How well do first-principles methods describe Cs2TeI6 (Fm-3m)?

### Density
| source | value | notes |
|---|---|---|
| HSEsol | 4.87 g/cm³ | calculated |
| DFT-PBEsol | 4.903 g/cm³ | calculated |
| optB86b-vdW | 4.83 g/cm³ | calculated |
| r²SCANh | 4.58 g/cm³ | calculated |
| DFT (r2SCAN) | 4.555 g/cm³ | calculated |
| hybrid DFT (HSE06) | 4.46 g/cm³ | calculated |
| DFT-PBE | 4.345 g/cm³ | calculated |
| r²SCAN+rVV10 | 4.81 g/cm³ | calculated |
| experiment | 4.7 g/cm³ | cubic |
| experiment | 4.83 g/cm³ | K2PtCl6 type, calculated from X-ray cell, X-ray powder diffraction |

### Lattice constant a
| source | value | notes |
|---|---|---|
| PBE+D3 | 11.69 Å | calculated |
| revPBE+D3 | 11.75 Å | calculated |
| BLYP | 12.64 Å | calculated |
| DFT (r2SCAN) | 11.9 Å | calculated |
| vdW-DF3-opt2 | 11.62 Å | calculated |
| r²SCAN+D3 | 11.75 Å | calculated |
| SCAN | 11.83 Å | calculated |
| DFT (LDA) | 11.34 Å | calculated |
| MS2 | 11.87 Å | calculated |
| HSEsol | 11.64 Å | calculated |
| hybrid DFT (HSE06) | 11.98 Å | calculated |
| DFT-PBEsol | 11.61 Å | calculated |
| DFT-PBE | 12.09 Å | calculated |
| PBE0 | 11.97 Å | calculated |
| experiment | 11.7 Å | - |

### Band gap
| source | value | notes |
|---|---|---|
| BEEF-vdW | 1.49 eV | calculated |
| vdW-DF-cx | 1.13 eV | calculated |
| DFT-PBEsol | 1.15 eV | calculated |
| DFT (LDA) | 0.98 eV | calculated |
| DFT-PBE | 1.41 eV | calculated |
| HSE06 with spin-orbit coupling, on the r²SCAN+rVV10 structure | 1.61 eV | calculated |
| QSGW, on the r²SCAN+rVV10 structure | 2.59 eV | calculated |
| AM05 | 1.16 eV | calculated |
| vdW-DF | 1.30 eV | calculated |
| DFT (r2SCAN) | 1.60 eV | calculated |
| r²SCANh | 2.00 eV | calculated |
| revTPSS | 1.52 eV | calculated |
| N12 | 1.45 eV | calculated |
| G0W0 with spin-orbit coupling | 2.02 eV | calculated |
| experiment | 1.59 eV | optical gap, approximate, UV-visible diffuse reflectance |